AgPdF6 (P-1): theory against experiment

Volume. Calculations give 14.61 Å³/atom with DFT (PBE) and 13.29 Å³/atom with DFT (r2SCAN). Measurements give 13.19 Å³/atom (diffraction).